Computed values

Within HSE03, AlGaInP$_3$ (11$\bar{2}$0) [P3m1, no. 156] (thickness t = 7.9 Å) is found to have a calculated energy band gap of 1.82 eV.

O$_4$PtRh [Cmmm, no. 65] was studied in DFT-PBEsol, where its calculated energy band gap equals 0.00 eV.

Within HSE06@PBE, Al$_2$O$_7$SiSn [Cm, no. 8] is found to have a calculated energy band gap of 4.60 eV.

The (11-20) surface of wurtzite CdTe [P63mc] (11.7 Å film) was studied in HSE06@PBE, where its calculated energy band gap equals 2.04 eV. Experimentally, CdTe (wurtzite, P63mc) has a band gap of 1.53 eV (nanostructure, micro-photoluminescence).

Within DFT-PBE, an atomically thin sheet of CdO$_2$Sn is found to have a calculated energy band gap of 1.62 eV.

Within HSE06@PBE, tetragonal O$_2$Zr (100) (thickness t = 5.4 Å) is found to have a calculated energy band gap of 4.49 eV. As measured, bulk O2Zr (tetragonal, P42/nmc) has a band gap of 5.8 eV.

Within PW91, the (100) surface of GePb2 [I-4m2] (7.0 Å film) is found to have a calculated energy band gap of 0.00 eV.

alpha-GeTe (11$\bar{2}$0) [R3m, no. 160] (thickness t = 8.4 Å) was studied in RPBE, where its calculated energy band gap equals 0.70 eV. In experiments on bulk GeTe (R3m), the optical gap is 0.8 eV (crystalline, approximate absorption edge, probably Burstein-shifted above the true gap).

beta-HgS (110) (thickness t = 4.2 Å) was studied in DFT-HSE06, where its calculated energy band gap equals 2.07 eV. Measurements on HgS (F-43m) find an optical gap of 0.54 eV (film, absorption edge from transmission and reflection).

Within PBE0@PBE, Zn2SSe [Pmc21] is found to have a calculated energy band gap of 3.59 eV.

AsGa$_4$PSb$_2$ (010) [Cm, no. 8] (thickness t = 4.1 Å) was studied in HSE06@PBE, where its calculated energy band gap equals 1.88 eV.

Within r2SCAN+rVV10, rhombohedral MoS$_2$ is found to have a calculated energy band gap of 0.85 eV.

wurtzite AsIn [P6$_3$mc, no. 186] was studied in HSE03, where its calculated energy band gap equals 0.35 eV. Measurements on AsIn (wurtzite, P63mc) find a band gap of 0.48 eV (nanostructure, 10 K, polarized photocurrent spectroscopy).

wurtzite InP (10$\bar{1}$0) (thickness t = 7.1 Å) was studied in HSE06@PBE, where its calculated energy band gap equals 1.90 eV. When InP (P63mc) is measured, the band gap is 1.42 eV (nanostructure, 300 K, photoluminescence).

GeHfN$_8$Si$_4$ [I$\bar{4}$, no. 82] was studied in HSE06@PBE, where its calculated energy band gap equals 3.69 eV.